DFT results

Crystal; Space group; System; measured; Method; Remark; Result
α-NiS; P63/mmc; +0.75% uniaxial strain along [1-100]; -; LDA; -; "near-Fermi-level density of states (DOS, window half-width ≈ 0.2 eV) 0.605 states/eV per atom; average vF 3.585 10⁵ m/s; strain energy 0.241 meV per atom; σ_uniaxial (tensile > 0) 0.697 GPa"
CGePb₂; P3m1; -; -; r2SCAN; -; V/N 25.0 Å^3/atom
BiSbSeTe₂; P1; applied [100]–[001] shear of +6.75%; -; PBE+D3(BJ); doubtful: it relaxed to a cell whose proportions differ from the given one's by over 8%; "strain energy 15.81 meV per atom; shear stress τ 2.196 GPa"
Ge₃Si₂Sn; I4̄m2; (001) biaxial strain, ε = +1%; -; PBE; -; "strain energy 1.739 meV per atom; mean in-plane stress (negative in compression) 1.126 GPa"
FeSe₂Te₂V; -; sheet; -; PBEsol; doubtful; workfunction 4.21 eV
CSi₂; C2/m; (100) biaxial strain, ε = -2.4%; -; GFN1-xTB (tight binding); -; "total DOS at the Fermi energy 0.136 states/eV per atom; strain energy 14.78 meV per atom; mean in-plane stress (negative in compression) -6.868 GPa"
ZrW2; Fd-3m; -1.2% biaxial strain in the (001) plane; -; PW91; -; "near-Fermi-level density of states (DOS, window half-width ≈ 0.2 eV) 0.473 states/eV per atom; strain energy 5.365 meV per atom; mean in-plane stress (negative in compression) -3.909 GPa"
AlC₃Nb₄ MAX phase; -; pressurized to 4 GPa; -; PBEsol; -; volume change -1.667 %
CSn; R3m; (0001) biaxial strain, ε = +0.75%; -; PET-MAD-S 1.6+D3(BJ) (machine-learned potential); -; V/N 16.1 Å^3/atom
cubic perovskite BaFeO₃; -; -; saturation moment per atom = 0.7 μB (cubic perovskite, powder, in a saturating field, magnetisation); PBEsol; -; net magnetic moment μ 0.70 Bohr magnetons per atom
CdK₄P₂; R3̄m; -; -; HSE06@PBE; -; calculated energy gap 1.51 eV
Bi2SbAsSe3Te3; -; sheet; -; PBEsol; doubtful; E_vac − E_VBM 5.47 eV